Calculated properties

PBEsol gives Ru2ZnAl3 (space group P4/mmm) a C33 of 276.2 GPa, a C44 of 107.9 GPa, a VRH Poisson's ratio of 0.262, a polycrystalline longitudinal sound velocity of 6.466 km s⁻¹, a polycrystalline shear wave velocity of 3.673 km s⁻¹ and a Debye temperature Θ_D from the average sound velocity of 509.6 K.
PBEsol gives SrCoNi₂ (space group No. 166) a net spin moment of 0.53 μB per atom.
r²SCAN+SOC gives the Ti₂Ga₃ (100) surface (space group No. 83) (slab thickness = 9.3 Å) an E_vac − E_F of 4.08 eV.
PBEsol gives As_{Te} (next to 1 Ag and 3 Mn) in NaAgMnTe₂ (space group No. 156) (on 1 of 12 sublattice sites) (remark: not the ground state) a total spin magnetic moment of the cell of 29 Bohr magnetons and a highest spin magnetic moment among all atomic sites of 4.285 Bohr magnetons.
r2SCAN gives a neutral Sc interstitial in BaScB2O6 (space group R-3) (30-atom cell, from the pure elements) (remark: doubtful: it includes the strain energy of another functional's geometry) a ΔE_f of -9.01 eV.
r2SCAN predicts that CsYbS₂ (space group No. 194) has a density of states N(E) averaged over approximately E_F ± 0.4 eV of 2.661 states/eV per atom.
r2SCAN predicts that Mo_{Pt}⁰ in MoCr₄Pt (space group No. 216) (supercell size: 24 atoms) has an average outward displacement of the defect's nearest neighbors of 0.007 Å and a largest displacement of a host atom of 0.018 Å.
PET-OMAD-S (machine-learned potential) predicts that ordered In₀.₈Ga₀.₂As (space group No. 160) (remark: without LO-TO splitting) has a highest Γ-point phonon frequency of 244 cm-1. Measurements on In0.8Ga0.2As (alloy, F-43m) find a highest zone-centre phonon of 250 cm⁻¹ (far-infrared reflectivity).
MACE-MPA-0 (machine-learned potential) gives the MgScGa (10-10) surface (space group No. 189) (slab thickness = 12.0 Å) a γ_surf of 1.29 J/m^2.
r2SCAN predicts that Vac_{K}⁰ in KHfO₃ (space group No. 12) (40-atom host supercell, chemical potentials taken from the elemental phases) has a ΔE_f of 3.48 eV.
rMS-RPBEl predicts that the orthorhombic AgInSe₂ (100) surface (slab thickness = 14.6 Å) has a computed direct gap E_g,dir of 0.862 eV. Experiment gives bulk AgInSe2 (I-42d) a band gap of 1.2 eV (polycrystal, 295 K, optical transmittance).
HSE06 predicts that Vac_{Sb}⁰ (site 1 of 3) in In₆Ga₂As₅Sb₃ (space group No. 8) (supercell size: 32 atoms) has a computed occupied-unoccupied gap of 0.000 eV.
PET-OMAD-S (machine-learned potential) gives Ta substituting for Nb in YNbN2 (space group P63/mmc) (1 in 8) a substitution energy E_sub of -0.08 eV.
HISS gives a sheet of Ge8S3Se3Te2 (space group Cm) (2 layers) (remark: doubtful) an electron affinity of 3.33 eV.
PBEsol predicts that the Y₄InSnC₂ (11-20) surface (space group No. 187) (slab thickness = 8.9 Å) has a computed electronic band gap of 0.00 eV.
PBEsol predicts that YZrZn₂ (space group No. 123) has a density of states N(E) averaged over approximately E_F ± 0.2 eV of 0.855 states/eV per atom, a ⟨v_F⟩ of 2.336 10⁵ m/s, a G_VRH of 37.27 GPa, a Young's modulus (Voigt–Reuss–Hill average) of 97.98 GPa, a C11 of 112.7 GPa and a C12 of 75.59 GPa.